- In₂Ga₃AlN₆ (R3, rhombohedral), neutral point defect Ga_In (site 1 of 2), 24-atom host supercell: SOGGA11-X calculated widest gap near the Fermi level 4.402 eV, calculated gap between filled and empty levels 4.402 eV
- cation-ordered rocksalt Li₃NbO₄, point defect Ni_Li, substitution level 1/12: TASK net spin moment of the cell 1.002 μB, largest spin moment on one atom 1.046 μB
- TiNbMo₄Ru₂ (R3̄m, rhombohedral): HSE12s calculated band gap 0.00 eV
- MnCoGe (P6₃/mmc, hexagonal), (101̄0) surface, 13.9 Å thick film: PET-OMat-S (machine-learned potential) surface energy 1.78 J/m2
- LaNb₂O₆ (C2/m, monoclinic), (110) surface, 14.7 Å thick film: r²SCAN mean distance to the nearest neighbour 1.958 Å, distance between the film's outermost nuclei 13.85 Å, shortest distance between two atoms 1.796 Å
- CaZrNb2O8 (I-4m2): r²SCAN formation energy -3.17 eV/atom
- CaYS2 (P63/mmc): PBEsol elastic constant C33 142.6 GPa, elastic constant C44 52.04 GPa, Poisson's ratio (Hill average) 0.248, longitudinal speed of sound in a polycrystal 6.116 km/s, transverse speed of sound in a polycrystal 3.539 km/s, elastic Debye temperature 422.0 K
- SrRu₂O₆ (P6₃/mcm, hexagonal), (101̄1) surface, 8.3 Å thick film: WC calculated band gap 0.00 eV; vs experiment: bulk SrRu2O6 (P-31m): band gap 0.4 eV (single crystal, 10 K, Ru L3 RIXS)
- ZrPbO4 (I41/a), (110) surface, 7.4 Å film: WC calculated smallest direct gap 1.091 eV
- tavorite FeSO₄F (C2/c, monoclinic), point defect Cd_Fe, substitution level 1/4: DD-RSH-CAM (remark: not the ground state) calculated widest gap near the Fermi level 5.365 eV, calculated gap between filled and empty levels 0.652 eV, net spin moment of the cell 16 μB, largest spin moment on one atom 4.450 μB
- AgAuPdSn (F4̄3m, cubic), (110) surface, 13.8 Å thick film: HISS (remark: doubtful: it includes the strain energy of another functional's geometry) surface energy 0.80 J/m2
- AgGeAsO₅ (C2/c, monoclinic), neutral point defect V_Ag, 32-atom host supercell: PBEsol calculated widest gap near the Fermi level 0.823 eV, calculated gap between filled and empty levels 0.000 eV
- Y₅ScP₂As₃Sb (Cm, monoclinic): r²SCAN mean distance from Sc to its 6 nearest neighbours 2.828 Å, mean distance from Y to its 6 nearest neighbours 2.913 Å
- Al2TaNbO8 (C2), neutral Al vacancy (site 1 of 2), 24-atom cell: PBEsol calculated widest gap near the Fermi level 2.423 eV, calculated gap between filled and empty levels 0.000 eV
- Li₂UBr₆ (C2/m, monoclinic): r²SCAN (remark: doubtful: it includes the strain energy of another functional's geometry) formation energy -1.82 eV/atom
- LaPdAuIn (R3m, rhombohedral), (112̄0) surface, 9.4 Å thick film: PET-MAD-S 1.6 (machine-learned potential) surface energy 1.03 J/m2
- BN (F4̄3m, cubic), point defect Cd_B, substitution level 1/27: r²SCAN net spin moment of the cell 1 μB, largest spin moment on one atom 0.128 μB
- NbVCo₂ (P4/mmm, tetragonal), point defect Fe_Co, substitution level 1/16: r²SCAN (remark: doubtful: the cell isn't fully relaxed) density of states within about 0.4 eV of the Fermi level 0.676 states/eV per atom, spin polarisation near the Fermi level 49.99 %, net spin moment of the cell 30.01 μB, largest spin moment on one atom 1.789 μB
- Ba₄CuZn (P4/mmm, tetragonal): HSE06 (remark: doubtful: it includes the strain energy of another functional's geometry) formation energy -0.04 eV/atom
- MgZn₅Se₄Te₂ (P31m, trigonal), (101̄0) surface, 6.2 Å thick film: HISS electron affinity 3.13 eV
- Ti₂Ru₃Ni₂Al₃ (P4mm, tetragonal): PBEsol density of states within about 0.2 eV of the Fermi level 0.372 states/eV per atom, shear modulus (Hill average) 107.1 GPa, Young's modulus (Hill average) 273.0 GPa, elastic constant C11 342.6 GPa, elastic constant C12 137.2 GPa, elastic constant C13 120.9 GPa
- YNiSn (P-62m): PET-OMat-S (machine-learned potential) lowest optical phonon at the zone centre (negative if imaginary) 96.19 cm⁻¹
- In₃GaSeS₃ (Pm, monoclinic), point defect Si_In (next to 1 In and 3 S), substitution level 1/12: PBEsol (remark: doubtful: it relaxed to a cell whose proportions differ from the given one's by over 8%) substitution energy 1.00 eV
- Mg4ScZn5 (P4/mmm), (110) surface, 9.2 Å film: r²SCAN (remark: doubtful: the cells may differ in a second way, such as a distortion that only some of them made, so their differences needn't come from the stated change) surface energy 0.90 J/m2